Simulation summary

* P2Pb2S7 in No. 5, -0.5% uniaxial strain parallel to [001]: PET-OMat-S (machine-learned potential) (remark: doubtful: it relaxed to a cell whose proportions differ from the given one's by over 8%) total energy per atom referenced to zero strain 0.033 meV atom⁻¹, uniaxial stress σ (positive in tension) -0.082 GPa
* AuLi7O4 in R-3m: PBE electron band mass 1.60 m₀
* CoO8Sb2Zn2 in No. 15: PBE+U volume 11.7 Å³/atom
* tungstic oxide (WO3) in No. 221: LDA (remark: doubtful) volume 13.3 Å³/atom [expt.: WO3 (P21/c): volume = 13.24 Å³/atom (diffraction)]
* 4H-silicon carbide in No. 186, (0001)-plane biaxial strain: +0.75%: CHGNet 0.3.0+D3(BJ) (machine-learned potential) volume 10.3 Å³/atom [expt.: unstrained SiC (27-layer polytype, R3m): volume = 10.34 Å³/atom (diffraction)]
* HfN5Ti4 in No. 87, -2.4% uniaxial strain parallel to [100]: PBEsol near-Fermi-level density of states (DOS, window half-width ≈ 0.2 eV) 0.413 states/eV per atom
* CaI6Pb2 in No. 156, (0001)-plane biaxial strain: +0.75%: r²SCAN+D3(BJ) electron band mass 0.38 m₀
* AsGa5Sb4 in No. 160, (10-10)-plane biaxial strain: +2%: PET-MAD-S 1.6 (machine-learned potential) volume 28.5 Å³/atom
* NaAgCr3O7 in Fmmm: PBE+U volume 11.4 Å³/atom
* rutile niobium dioxide: PET-MAD-S 1.6 (machine-learned potential) volume 11.8 Å³/atom [expt.: NbO2 (I41/a): volume = 11.68 Å³/atom (diffraction)]
* AuO2Tl in No. 194: PBE (remark: doubtful) near-Fermi-level density of states (DOS, window half-width ≈ 0.2 eV) 0.299 states/eV per atom
* Mo4Ge3Sn in R3m: PET-MAD-S 1.6 (machine-learned potential) bulk elastic modulus 127 GPa
* colquiriite-type CaF6FeLi: PBE+U magnetic moment per atom 0.56 μB per atom
* SrCo2P2 in I4/mmm, +1.6% uniaxial strain along [001]: r2SCAN near-Fermi-level density of states (DOS, window half-width ≈ 0.2 eV) 0.586 states/eV per atom, spin polarisation of the electronic states near the Fermi level 35.59 %, largest local spin magnetic moment μ_spin 0.415 Bohr magnetons
* AsLu3Se3 in No. 160: PBEsol formation energy from the elements -1.48 eV per atom
* GePd4Ti in No. 187: SevenNet-l3i5 (machine-learned potential) lowest q = 0 optical phonon frequency ν_opt (minus sign if imaginary) 39.43 cm⁻¹
* MgO4Sn3 in No. 38: r2SCAN (remark: doubtful: the cells may differ in a second way, such as a distortion that only some of them made, so their differences needn't come from the stated change) volume 16.1 Å³/atom
* manganese selenate (MnSeO4) in No. 63, ferromagnetic order: PBEsol formation energy from the elements -0.97 eV per atom
* NbWMo2Se8 in P3m1, -1% biaxial strain in the (0001) plane: PBE+D3(BJ) calculated band-gap energy 0.00 eV
* Bi2GeTe4, two-dimensional structure: HSE06 calculated band-gap energy 0.70 eV
* TlI, sheet, +1% biaxial strain in its plane: r2SCAN calculated band-gap energy 3.24 eV
* B3In2Sb5 in No. 42, at 0.5 gigapascals: rev-vdW-DF2 a 6.115 Å, lattice constant b 20.71 Å, lattice parameter c 7.554 Å, ρ 6.046 g/cm³, mean nearest-neighbor separation 2.372 Å
* hafnium trisulfide (HfS3), two-dimensional structure, under an in-plane biaxial strain of +0.8%: r2SCAN ionisation energy 6.25 eV
* As3BiGa7N3 in No. 160: MACE-MPA-0 (machine-learned potential) formation energy from the elements -0.08 eV per atom
* S2SeTe3Zn6 in No. 157, (0001)-plane biaxial strain: +0.8%: Stillinger-Weber (force field) (remark: without LO-TO splitting) top zone-centre optical mode 407 cm⁻¹
* Mn2SeTe in P4/mmm: PBE (remark: not the ground state) ρ 6.007 g/cm³, mean nearest-neighbor separation 2.789 Å, a 3.960 Å, lattice parameter c 5.578 Å, mean distance d_avg of the 5 nearest atoms from the Mn site 2.796 Å
* sodium peroxide (NaO) in No. 189: PBE volume 12.8 Å³/atom [expt.: volume = 12.40 Å³/atom (diffraction)]
* CdI2-type magnesium dichloride, (0001)-plane biaxial strain: +1.5%: PBEsol electron band mass 0.37 m₀
* TiW3Al2C2 in P3m1: r²SCAN+rVV10 calculated band-gap energy 0.00 eV
* GaTa in No. 65, uniaxial [010] strain of +3%, laterally clamped: LDA near-Fermi-level density of states (DOS, window half-width ≈ 0.2 eV) 0.428 states/eV per atom, mean Fermi velocity ⟨vF⟩ 5.446 10⁵ m/s, total energy per atom referenced to zero strain 11.64 meV atom⁻¹, uniaxial stress σ (positive in tension) 7.578 GPa
* SiO2 in P6222, -1.5% biaxial strain in the (10-10) plane: GLLB-SC (remark: doubtful) direction-averaged hole mass mh (harmonic mean) 3.141 m₀
* CN2NbV2 in No. 6: MACE-MPA-0 (machine-learned potential) bulk elastic modulus 270 GPa